{"compound": "ZnMg₃O₄", "space_group": "Pmmm, no. 47", "system": "pressure: 12 GPa", "method": "HSE06", "calculated E_g [eV]": 5.3}
{"compound": "SrBa₃", "space_group": "Pmm2, no. 25", "method": "HSE06", "calculated E_g [eV]": 0.0}
{"compound": "strontium scandate", "space_group": "Cmcm, no. 63", "method": "HSEsol+SOC", "calculated E_g [eV]": 4.4}
{"compound": "beta-silver aluminum oxide", "observed": "band gap = 2.95 eV (powder)", "method": "mBJ", "calculated E_g [eV]": 2.3}
{"compound": "GaZnPtRh", "space_group": "Pmmm, no. 47", "method": "BLYP", "calculated E_g [eV]": 0.0}
{"compound": "Al3P2As", "space_group": "P3m1", "method": "GW (G₀W₀@PBE)", "calculated E_g [eV]": 1.9}
{"compound": "PbCs₂ClI₂Br₃", "space_group": "Fmm2, no. 42", "method": "HSE06", "calculated E_g [eV]": 0.9}
{"compound": "MoTaN", "space_group": "P4/nmm, no. 129", "method": "HSE06", "calculated E_g [eV]": 0.0}
{"compound": "Ga₂Mo₃VC₂", "space_group": "P3m1, no. 156", "method": "LDA", "calculated E_g [eV]": 0.0}
{"compound": "tantalum(V) oxide", "space_group": "Pmmn, no. 59", "system": "under uniaxial strain of -1% in the [001] direction", "observed": "unstrained Ta2O5 (phase not stated): band gap = 4.0 eV", "method": "HSE06", "calculated E_g [eV]": 3.7}
{"compound": "CdMgPd₄Pt₄", "space_group": "C2/m, no. 12", "method": "LAK", "calculated E_g [eV]": 0.0}
{"compound": "NH₄At", "space_group": "Imm2, no. 44", "system": "+1% (001) biaxial strain", "method": "HSE06", "calculated E_g [eV]": 3.9}
{"compound": "NaC₂O₂", "space_group": "C2/m, no. 12", "method": "evGW0@r2SCAN", "calculated E_g [eV]": 5.3}
{"compound": "beta-tellurium(VI) oxide", "system": "under uniaxial strain of -1.6% in the [0001] direction", "observed": "unstrained TeO3 (R-3c): optical gap = 3.1 eV (at an unstated temperature, by diffuse reflectance)", "method": "DD-PBE0", "calculated E_g [eV]": 3.3}
{"compound": "SnInV₄C₂", "space_group": "P6̄m2, no. 187", "method": "r2SCAN+SOC", "calculated E_g [eV]": 0.0}
{"compound": "Mg3BN3", "space_group": "P4/mmm", "system": "+2.4% uniaxial strain along [110], other dimensions held", "method": "rSCAN", "calculated E_g [eV]": 0.6}